* Ca2LuSnN [P4/mmm]: r2SCAN+rVV10 computed energy gap 0.00 eV
* CaIn2Se4 [Cccm]: an optimally tuned hybrid with spin-orbit coupling computed energy gap 2.86 eV
* Cu4SnP10 [R3m]: HSE06 hybrid DFT computed energy gap 1.07 eV
* ordered CdSe0.25S0.75 [I-42m]: HSE06 hybrid DFT computed energy gap 1.96 eV
* Ce3N4 [I-43d]: HSE06 hybrid DFT computed energy gap 2.49 eV
* AgPa3N4S2 [P-3m1]: HSE06 hybrid DFT computed energy gap 2.49 eV
* PdZrS2 [P3m1]: HSE06 hybrid DFT computed energy gap 1.09 eV
* Zr3SeS5 [Pnma]: DD-RSH-CAM with spin-orbit coupling computed energy gap 1.64 eV
* Cu2ZnGe5P8 [I-4m2]: HSE06 hybrid DFT computed energy gap 0.27 eV
* 2H-VTe2 [P63/mmc]: HSE06 hybrid DFT computed energy gap 0.50 eV
* hexagonal Nd(OH)3: r2SCAN meta-GGA (remark: 4f levels left out) computed energy gap 4.27 eV
* Sr4Sb2Se [I-42d]: DD-r2SCANH with spin-orbit coupling computed energy gap 1.95 eV
* AgCuB2S4 [I-4]: HSE06 hybrid DFT computed energy gap 2.90 eV
* BS [C2/m]: HSE06 hybrid DFT computed energy gap 2.63 eV; vs measured: BS (rhombohedral layered r-BS, R-3m): band gap = 3.1 eV (powder, 300 K, UV-visible absorption spectroscopy)
* Ca2SnO4 [P-62m]: r2SCAN meta-GGA computed energy gap 3.37 eV; vs measured: Ca2SnO4 (Pbam): band gap = 5.05 eV
* Ca2BiVO6 [Cmc21]: HSE06 hybrid DFT computed energy gap 4.21 eV
* Ti10Ta5C12 [P31m]: r2SCAN meta-GGA computed energy gap 0.00 eV
* Sr4Ga2Al3Ge18 [P23]: r2SCAN meta-GGA computed energy gap 0.00 eV
* LiSiS [R-3m]: HSE06 hybrid DFT computed energy gap 1.69 eV
* MgGa2SiAs4 [P2221]: r2SCAN+rVV10 computed energy gap 0.96 eV
* TlNbO3 [P4mm]: HSE06 hybrid DFT computed energy gap 2.10 eV
* Zn2PtO3 [P-4m2]: r2SCAN meta-GGA computed energy gap 0.00 eV
* CuAlO2 [Pna21]: HSE06 hybrid DFT computed energy gap 2.15 eV
* LuScAl2O6 [Pmc21]: HSE06 hybrid DFT computed energy gap 6.39 eV